DFT results

Within GGA-PBEsol, c-BP is found to have a volume of 12 Å³/atom. In experiments on it, the volume is 11.68 Å³/atom (diffraction).

Within LDA, W4Se3Te5 [Pm] (remark: doubtful: it includes the strain energy of another functional's geometry) is found to have a formation energy of -0.2 eV/atom.

Ga3AlIn4P4As4 [P1] was studied in GGA-PBEsol, where its volume equals 24 Å³/atom.

Within PBE+D4, a sheet of Bi2Te2Se [R-3m] (1 layer) is found to have a cleavage energy of 0.4 J/m2.

Within r²SCAN, Zn4MgTe5(11-20) surface [R3m] (t_film = 8.7 Å) is found to have an ionization energy of 5.6 eV.

Within GGA-PBE, GaTa2Sc2As(110) surface [F222] (t_film = 6.8 Å) is found to have a surface energy of 1.8 J/m2.

Zn on the Al site (Zn_Al) (site 1 of 2) in Al2ScYN4 [P2/m] (1-in-8 replacement) was studied in PET-OMat-S+D3(BJ) (machine-learned potential), where its substitution energy equals 3.2 eV.

SnGeO4 [I-4m2] was studied in GGA-PBE, where its volume equals 12 Å³/atom.

The (110) surface of MgCdO2 [P4/mmm] (6.9 Å film) was studied in PW91, where its ionization energy equals 4.3 eV.

Within GGA-PBE, NbSeBr(001) surface [F-43m] (t_film = 15.5 Å) is found to have a work function of 4.4 eV.

Within GGA-PBE, Ga on the Ge site (Ga_Ge) in GeSi7 [P-43m] (doped with 12.5% gallium) is found to have a lattice constant a of 5.502 Å, a mean distance from the doped site to its 4 nearest neighbours of 2.399 Å and a change in volume per atom of 0.036 %.

Ge4Si3C [Cm] was studied in GGA-PBEsol, where its volume equals 19 Å³/atom.

Within r2SCAN+D3(BJ), α-Bi2SeO5 [Aem2] is found to have a lattice constant a of 11.36 Å, a lattice constant b of 16.27 Å and a lattice constant c of 5.480 Å. Measurements on it find a = 11.425, b = 16.244, c = 5.487 Å (293 K, diffraction, on the paper's own axes).

Within PET-OMat-S (machine-learned potential), a neutral Ta vacancy in TiNb2TaC4 [P2/m] (32-atom cell, from the pure elements) is found to have a formation energy of 5.1 eV.

Within PBE+D3(BJ), Sb on the Te site (Sb_Te) in Ga2TeSe [P-6m2] (1-in-8 replacement) is found to have a lattice constant a of 3.941 Å, a lattice constant c of 16.05 Å, a mean distance from the doped site to its 3 nearest neighbours of 2.618 Å and a change in volume per atom of -0.893 %.

A neutral Br vacancy defect (v_Br) in vacancy-ordered double perovskite PtRb2Br6 [Fm-3m] (36-atom simulation cell) was studied in GGA-PBE, where its net spin moment of the cell equals 0.997 μB and its largest spin moment on one atom equals 0.447 μB.